Cs2SnH6 (P-3m1)
functional: DFT-HSE06
volume per atom: 19 Å³ per atom

BeHgMnTe3 (Imm2)
functional: MACE-MPA-0 (machine-learned potential)
remark: not the ground state
volume per atom: 30 Å³ per atom

SrZn2F6 (C2/m)
functional: vdW-DF-cx
volume per atom: 15 Å³ per atom

Ru3Cu (Pmmm)
functional: DFT-HSE06
volume per atom: 13 Å³ per atom

MnCuGa (P63/mmc), +2.4% biaxial strain in the (11-20) plane
functional: DFT-r2SCAN
volume per atom: 14 Å³ per atom

KRbAl2O4 (I-4)
functional: DFT-r2SCAN
volume per atom: 15 Å³ per atom

Hf3TiPd2 (P4mm), -1.6% biaxial strain in the (001) plane
functional: MACE-MPA-0 (machine-learned potential)
volume per atom: 19 Å³ per atom

InHBr2 (P63/mmc)
functional: r2SCAN+rVV10
volume per atom: 21 Å³ per atom

La3CuGe3 (Imm2)
functional: DFT-HSE06
volume per atom: 25 Å³ per atom

NbCo2Cu (Immm)
functional: DFT-PBEsol
volume per atom: 12 Å³ per atom

Cu2Al2Te2SeS (P1)
functional: DFT (LDA)
volume per atom: 23 Å³ per atom

Al, -3.6% uniaxial strain along [111]
functional: LAK
remark: doubtful: the k-mesh, or the interpolation on it, may be too coarse
volume per atom: 16 Å³ per atom
measured: unstrained Al (Fm-3m): volume 16.41 Å³/atom (diffraction)

Sr3HgF8 (Pm-3m)
functional: PET-OMAD-S (machine-learned potential)
volume per atom: 15 Å³ per atom

HfTiPd (P4/nmm)
functional: DFT-r2SCAN
volume per atom: 18 Å³ per atom

RuPt7 (Fm-3m)
functional: DFT-PBEsol
volume per atom: 15 Å³ per atom

Pb5SSeTe3 (R3m)
functional: PBE0
volume per atom: 32 Å³ per atom